Calculated properties

Formula & Space group & Theory & Computed direct band gap [eV] & experiment \\
\hline
zinc-blende cadmium sulfide & F$\bar{4}$3m, cubic & DD-r2SCANH & 2.434 & band gap 2.5 eV \\